DFT results

Compound	Symmetry	Case	Method	Result	experiment
Y2MnCrO6	P21/c, no. 14	-	a test of r2SCAN+U's magnetic order (no splitting calculated)	mean AM spin splitting at the HSE06 level 0.000 eV	-
Rb2NaTaS4	C2, no. 5	-	r2SCAN+rVV10	calculated band-gap energy 2.98 eV	-
double perovskite Cs2NaInF6	-	-	PBE0	cell volume per atom 18.0 Å³/atom	volume 17.65 Å³/atom (diffraction)
ZrTiGe	P4/nmm, no. 129	treated as non-magnetic	r²SCAN	cell volume per atom 18.1 Å³/atom	-
tetradymite Bi2Te2S	-	-	r2SCAN+rVV10	formation energy -0.34 eV per atom	-
NaGeVO4	Pnma, no. 62	-	r2SCAN+U	net magnetic moment μ 0.00 μB per atom	-
Eu2NI	R-3m, no. 166	-	r²SCAN	formation energy -1.39 eV per atom	-
Ba3Al4Si2	Cmcm, no. 63	treated as non-magnetic	r²SCAN	mass density 3.65 g/cm3; cohesive energy per atom 3.73 eV per atom; total DOS at the Fermi energy 0.49 per eV per atom	-
LaTeI	Pnma	-	GGA-PBE	cell volume per atom 35.9 Å³/atom	-
ThNI	P4/nmm, no. 129	-	r2SCAN+D4	formation energy -2.07 eV per atom	-
BiSn2S2Br3	Cmc21, no. 36	-	r2SCAN+rVV10	calculated minimum direct band gap 1.34 eV	-
HfIn	P4/mmm, no. 123	treated as non-magnetic	r²SCAN	formation energy -0.26 eV per atom	-
VCoNi5	Cm, no. 8	double counting: fixed, kelvin: 600	PBEsol+DMFT at 600 K with a fixed double counting	spectral weight on magnetic ions normalised to the total at the poorer edge of the DMFT energy gap, assigned 0 if there is no gap or a broad band sets it 0.0 %	-
Pd6PtHg2Tl	Cmmm, no. 65	-	r²SCAN	cell volume per atom 16.6 Å³/atom	-
Yb4Sb2O	I4/mmm, no. 139	-	r2SCAN+rVV10	formation energy -1.83 eV per atom	-
Sc2MgAlC4	Immm	-	r²SCAN	bulk modulus 155 GPa	-